Computed values

According to optB88-vdW, the (001) surface of Bi2O3 (P-421c) (8.3 Å film) has a calculated energy band gap of 1.9 eV. In the lab, bulk Bi2O3 (β, tetragonal, P-421c) shows a band gap of 2.58 eV.
According to DFT-LDA, a (111)-oriented surface of Tl₂SnCl₆ (thallium hexachlorostannate) (Fm3̄m) (11.9 Å thick film) has a surface energy γ of 0.1 J/m².
According to GGA-PBEsol, a neutral Sc-on-In antisite (site 1 of 3) in ScInN2 (Pmm2) (24-atom cell, from the pure elements) has a defect formation energy of -4.6 eV.
At the GGA-PBE level, a neutral Ca-on-Bi antisite in CaAg4Bi2 (R-3m) (28-atom cell) shows a density of states N(E) averaged over approximately EF ± 0.4 eV of 0.225 states/eV per atom.
According to EAM (force field), the (110) surface of Au (Im-3m) (11.5 Å film) has a surface energy γ of 1.2 J/m². As measured, Au (fcc, Fm-3m) has a mean surface energy of 1.4 J/m².
At the PET-MAD-S 1.6 (machine-learned potential) level, ZrTiSi₂ (P2₁/m) shows a G_Hill of 93.66 GPa and a VRH-averaged elastic modulus E of 227.8 GPa.
According to r2SCAN meta-GGA, ZrTa₇C₈ (P2/m) has a density of states N(E) averaged over approximately EF ± 0.4 eV of 0.301 states/eV per atom.
At the PBE+U level, a (100)-oriented surface of ZrTiO₄ (zirconium titanate) (C2/m) (10.1 Å thick film) shows an electron affinity of 3.3 eV.
At the TPSS level, Al at the Nb position in NbC (niobium monocarbide) (F4̄3m) (site fraction 1/16) shows a density of states N(E) averaged over approximately EF ± 0.4 eV of 0.470 states/eV per atom.
According to vdW-DF-cx, the Na₂HgO₂(110) surface (I4/mmm) (4.9 Å thick film) (remark: doubtful: it includes the strain energy of another functional's geometry) has a surface energy γ of 0.5 J/m².
According to PET-MAD-S 1.6 (machine-learned potential), an ultrathin sheet of SiC (silicon carbide) has a mean in-plane stiffness (2D Young's modulus) of 158.3 N/m.
According to GGA-PBEsol, Zr at the Ta position in HfTa₂NbC₄ (Cmmm) (x_Zr = 25%) has a density of states N(E) averaged over approximately EF ± 0.4 eV of 0.303 states/eV per atom.
According to r2SCAN meta-GGA, a neutral Ir-on-Y antisite in C15 YIr₂ (24-atom simulation cell) has a density of states N(E) averaged over approximately EF ± 0.4 eV of 0.811 states/eV per atom.
At the PBE+D3(BJ) level, an ultrathin sheet of BiSbTe₃ (R3̄m) (layer number N = 1) shows a calculated energy band gap of 0.8 eV.
According to GGA-PBEsol, a neutral Te-on-Pt antisite in maslovite (PtBiTe) (relative to the pure elements, supercell of 24 atoms) has a defect formation energy of 2.2 eV.
At the GGA-PBE level, a neutral vacancy on the O sublattice (next to 3 Lu and 1 V) in LuFeVO₄ (R3m) (28-atom simulation cell) shows a degree of spin polarisation around EF of -27.93 %, a net μ_spin per cell of 23.88 Bohr magnetons and a largest on-site spin moment of 3.579 Bohr magnetons.
At the r2SCAN meta-GGA level, sulvanite Cu3NbSe4 (P-43m) shows a lattice parameter a of 5.665 Å. Measurements on Cu3NbSe4 (P-43m) find a = 5.655 Å (powder XRD).
According to PET-OMat-S (machine-learned potential), the GaAl₄As₅(010) surface (Cm) (8.0 Å thick film) has a surface energy γ of 0.7 J/m².
At the GGA-PBEsol level, a neutral Sn-on-Ge antisite (site 2 of 9) in SnGe₃ (Cm) (24-atom simulation cell) shows a mean radial shift ⟨Δr⟩ of the defect's first neighbours (negative if inward) of 0.113 Å and a maximum host-atom displacement of 0.157 Å.
According to EAM (force field), Fe4Ni (C2/m) has a volume of 11 A^3/atom.
According to DFT-LDA, L10 PdPt has a calculated energy band gap of 0.0 eV.
At the revPBE level, the ε-tantalum mononitride(101̄0) surface (P6̄2m) (7.4 Å thick film) shows a calculated energy band gap of 0.0 eV. Experimentally, bulk TaN (ε, hexagonal, P-62m) has a band gap of 0 eV (a metal, no gap).
At the GGA-PBEsol level, a neutral vacancy on the Al sublattice in Sc₃AlN₄ (R3̄m) (32-atom simulation cell) shows a mean radial shift ⟨Δr⟩ of the defect's first neighbours (negative if inward) of 0.119 Å and a maximum host-atom displacement of 0.121 Å.
At the optB86b-vdW level, an ultrathin sheet of Sn₄TeS₃Se₄ (P3m1) (2-layer stack) shows an electron affinity of 5.4 eV.
According to BLYP, the LiCd(110) surface (Fd3̄m) (9.2 Å thick film) has a density of states N(E) averaged over approximately EF ± 0.2 eV of 0.337 states/eV per atom.
According to revTPSS, an ultrathin sheet of BN (boron nitride) (P6̄m2) (layer number N = 1) (remark: doubtful: it includes the strain energy of another functional's geometry) has an enthalpy of formation of -1.2 eV atom⁻¹.
According to PET-OMat-S (machine-learned potential), PtPd5Si3 (Amm2) has a G_Hill of 53.52 GPa, a VRH-averaged elastic modulus E of 145.9 GPa, a Hill-averaged Poisson ratio of 0.363, a polycrystalline longitudinal sound velocity of 4.916 km s⁻¹, a vt (polycrystal) of 2.279 km s⁻¹ and a θD from elastic constants of 313.2 K.
At the GGA-PBEsol level, the ScTaGa₂As₂(110) surface (F222) (8.8 Å thick film) shows a density of states N(E) averaged over approximately EF ± 0.2 eV of 0.306 states/eV per atom.
At the rev-vdW-DF2 level, Sb at the Se position (next to 1 Pt and 2 Sn) in SnPtSe₄ (P2/m) (site fraction 1/16) shows a density of states N(E) averaged over approximately EF ± 0.4 eV of 0.263 states/eV per atom.
At the GGA-PBEsol level, a neutral native Al interstitial in InGa₂AlSb₄ (Pmm2) (biaxially strained by -2.25% in the (100) plane (tetragonal {100}), cell of 32 atoms) shows a maximum host-atom displacement of 0.192 Å.
At the SevenNet-0+D3(BJ) (machine-learned potential) level, a neutral vacancy on the O sublattice (next to 3 Mg and 1 Zn) in MgZnO₂ (P3m1) (relative to the pure elements, supercell of 36 atoms) shows a defect formation energy of 6.3 eV.
At the HSEsol level, RbReO₄ (rubidium perrhenate) (C2/c) (remark: doubtful: the result may owe much to the strain of another method's geometry) shows a calculated widest DOS gap near the Fermi level EF of 5.452 eV and a calculated energy of the lowest unoccupied state relative to the highest occupied state of 5.452 eV.